Calculated properties

[PET-OMat-S (machine-learned potential)] Cr3Si-type V3Pt: cell volume per atom = 14 Å3/atom [experiment: volume = 13.89 Å³/atom (diffraction)]
[r2SCAN meta-GGA] Mg4Pt2GaSn (P-6m2), -0.5% uniaxial strain along [1-100]: cell volume per atom = 19 Å3/atom
[HSE06 hybrid DFT] Ba5SrLa2Sn8 (I4/mmm, #139): cell volume per atom = 36 Å3/atom
[r2SCAN meta-GGA] Sb2RuFeO6 (Cm, #8): cell volume per atom = 13 Å3/atom
[SevenNet-l3i5 (machine-learned potential)] In2BSbAs2 (Imm2): cell volume per atom = 26 Å3/atom
[PET-OMAD-S (machine-learned potential)] Y2Ag (P-62m), at 4 GPa: cell volume per atom = 25 Å3/atom
[DFT (PBEsol)] barium platinate (BaPtO3) (Cmcm, #63): cell volume per atom = 13 Å3/atom
[PET-OMat-S (machine-learned potential)] Cr3B4 (Immm, #71): cell volume per atom = 8 Å3/atom [experiment: volume = 8.20 Å³/atom (diffraction)]
[r2SCAN meta-GGA] GeSi13 (Cm, #8), -0.8% strain applied along the [010] axis: cell volume per atom = 20 Å3/atom
[PET-OMAD-S+D3(BJ) (machine-learned potential)] Cd6S2SeTe3 (Cm), +2% biaxial strain in the (001) plane: cell volume per atom = 29 Å3/atom
[DFT (PBEsol)] NiAs-type MgTe (P63/mmc), +1% uniaxial strain along [1-100]: cell volume per atom = 26 Å3/atom [experiment: unstrained MgTe (P63mc): volume = 32.42 Å³/atom (diffraction)]
[r2SCAN meta-GGA] Ni2O3 (Ia-3): cell volume per atom = 9 Å3/atom
[DFT (PBEsol)] TiSn3O8 (Immm, #71), (001) in-plane biaxial strain of -1%: cell volume per atom = 12 Å3/atom
[PET-OMat-S (machine-learned potential)] MnP-type IrSi (Pnma), +0.5% biaxial strain in the (001) plane: cell volume per atom = 15 Å3/atom [experiment: unstrained IrSi (Pnma): volume = 13.99 Å³/atom (diffraction)]
[PET-OMat-S (machine-learned potential)] MgCd5SeTe5 (P3m1): cell volume per atom = 35 Å3/atom
[MACE-MPA-0 (machine-learned potential)] Ti5Mg4 (I4/mmm, #139): cell volume per atom = 19 Å3/atom